Simulation summary

SrGa2As2 (P21/c) by GGA-PBEsol → E$_{form}$ -0.61 eV/atom
LaBiAl2O6 (P42/mcm) by SevenNet-l3i5 (machine-learned potential) → E$_{form}$ -2.68 eV/atom
Ta2MoGa (Fm-3m) by GGA-PBE → E$_{form}$ 0.01 eV/atom
SnSi2Ge3 (I-4m2) by GGA-PBE → E$_{form}$ 0.08 eV/atom
AgGaSeTe (R3m, rhombohedral) by DFT-LDA → E$_{form}$ 0.02 eV/atom
MoPBr (P$\bar{6}$m2, hexagonal) by DFT-LDA → E$_{form}$ -0.14 eV/atom
B-tantala (C2/c, monoclinic) by GGA-PBE → E$_{form}$ -2.85 eV/atom; vs measured: Ta2O5 (phase not stated): formation enthalpy -3.04 eV/atom (293 K)
B2 RuTi (Pm-3m) by revPBE → E$_{form}$ -0.74 eV/atom; vs measured: formation enthalpy -154 kJ/mol (by calorimetry)
Zr$_{4}$CdSnC$_{2}$ (P$\bar{6}$m2, hexagonal) by SevenNet-l3i5 (machine-learned potential) → E$_{form}$ -0.70 eV/atom
Y$_{2}$Hf$_{3}$C$_{4}$P (R3m, rhombohedral) by GGA-PBEsol → E$_{form}$ -0.81 eV/atom
TiNbAl$_{6}$ (C2/m, monoclinic) by r²SCAN → E$_{form}$ -0.46 eV/atom
GaInN$_{2}$ (P3m1, trigonal) by PET-OMAD-S (machine-learned potential) → E$_{form}$ -0.24 eV/atom
ZnSiO3 (R32) by GGA-PBE (remark: doubtful: it includes the strain energy of another functional's geometry) → E$_{form}$ -1.97 eV/atom; vs measured: ZnSiO3 (phase not stated): formation enthalpy -1260 kJ/mol, or -2.612 eV/atom (298 K)
Sr$_{2}$Hg$_{4}$CdSn (R$\bar{3}$m, rhombohedral) by WC (remark: doubtful: it includes the strain energy of another functional's geometry) → E$_{form}$ -0.47 eV/atom
LuTaO$_{4}$ (lutetium tantalate) (Immm, orthorhombic) by r²SCAN → E$_{form}$ -3.47 eV/atom
sylvanite AuAgTe$_{4}$ by PBE+D3 (remark: doubtful: it includes the strain energy of another functional's geometry) → E$_{form}$ -0.03 eV/atom
HfTiGe2O8 (I-4m2) by r²SCAN (remark: doubtful: it includes the strain energy of another functional's geometry) → E$_{form}$ -2.61 eV/atom
Li2SnWO6 (R3) by revTPSS (remark: doubtful: it includes the strain energy of another functional's geometry) → E$_{form}$ -1.98 eV/atom
YScIr4 (F-43m) by PET-OMat-S (machine-learned potential) → E$_{form}$ -0.78 eV/atom
WMoO$_{6}$ (Pmm2, orthorhombic) by GGA-PBE → E$_{form}$ -2.05 eV/atom
Cu$_{2}$Ga$_{2}$Se$_{3}$Te (R3m, rhombohedral) by optB88-vdW (remark: doubtful: it includes the strain energy of another functional's geometry) → E$_{form}$ -0.11 eV/atom
Nb$_{3}$Mo$_{3}$Co$_{7}$ (R3m, rhombohedral) by BLYP (remark: doubtful: it includes the strain energy of another functional's geometry) → E$_{form}$ -0.02 eV/atom
Li$_{3}$SbTe$_{3}$S (R3m, rhombohedral) by SevenNet-l3i5 (machine-learned potential) → E$_{form}$ -0.63 eV/atom
PtMoSe$_{3}$Te (P3m1, trigonal) by PBE+D3(BJ) → E$_{form}$ -0.24 eV/atom
NiAs-type PtSn (P6$_{3}$/mmc, hexagonal) by r²SCAN → E$_{form}$ -0.64 eV/atom; vs measured: formation enthalpy -117 kJ/mol (NiAs type, 298 K)
Fe$_{2}$PtPd (Cmmm, orthorhombic) by r²SCAN (remark: doubtful: it includes the strain energy of another functional's geometry) → E$_{form}$ -0.23 eV/atom
Ni4AgCuSn2 (R-3m) by r²SCAN (remark: doubtful: it includes the strain energy of another functional's geometry) → E$_{form}$ -0.06 eV/atom
PbCdO$_{2}$ (P4/nmm, tetragonal) by GGA-PBE (remark: doubtful: it includes the strain energy of another functional's geometry) → E$_{form}$ -0.92 eV/atom
Rb$_{3}$Bi$_{2}$ (C2/c, monoclinic) by vdW-DF-cx (remark: doubtful: it includes the strain energy of another functional's geometry) → E$_{form}$ -0.36 eV/atom
Ge$_{2}$Au$_{2}$Te$_{5}$ (P3m1, trigonal), ordered P3m1 structure with 14% unlike-atom pairs by r²SCAN (remark: doubtful: it includes the strain energy of another functional's geometry) → E$_{form}$ -0.03 eV/atom
Hf$_{3}$Si$_{3}$N$_{8}$ (Pm, monoclinic) by rSCAN (remark: doubtful: it includes the strain energy of another functional's geometry) → E$_{form}$ -1.33 eV/atom
TaZrN$_{2}$ (P$\bar{6}$m2, hexagonal) by LAK → E$_{form}$ -1.45 eV/atom